* TaV (Pm-3m, cubic): DFT-PBEsol longitudinal wave velocity of the polycrystalline aggregate 4.634 km s⁻¹, polycrystalline shear wave velocity 2.017 km s⁻¹, ΘD (elastic) 272.8 K; vs observed: Ta0.5V0.5 (alloy, Im-3m): Debye temperature 273 K (calorimetric, low-temperature specific heat)
* fcc Cu, at 4 GPa: DFT-PBE N(E) within ~0.2 eV of EF 0.299 states/eV per atom, average electron speed at the Fermi level 10.99 10⁵ m/s, direction-averaged Drude plasma frequency 9.038 eV, directionally averaged resistivity–mean free path product 6.652 10⁻¹⁶ Ω m²; vs observed: Cu (Fm-3m) at ambient pressure: plasma energy 8.88 eV (Drude fit to measured dielectric function)
* NiAs-type PdTe, -0.75% biaxial strain in the (0001) plane: WC N(E) within ~0.2 eV of EF 0.497 states/eV per atom, average electron speed at the Fermi level 5.872 10⁵ m/s
* Pt2Al3 (P-3m1): MEAM (force field) cell volume per atom 16 Å^3/atom
* Sr₄H₄Br₃Cl (I4mm, tetragonal): PET-OMAD-S (machine-learned potential) polycrystalline shear wave velocity 2.240 km s⁻¹, ΘD (elastic) 271.4 K
* YVO4 (I41/amd): DFT-PBEsol calculated band gap 2.9 eV; vs observed: band gap 3.7 eV (phosphor host, Eu activated)
* cubic diamond (C), at 12 GPa: DFT-PBEsol calculated band gap 4.1 eV; vs observed: C (diamond, Fd-3m) at ambient pressure: band gap 5.4 eV (0 K)
* LaYCu₂O₄ (P2/m, monoclinic): DFT-r2SCAN formation energy per atom -2.6 eV atom⁻¹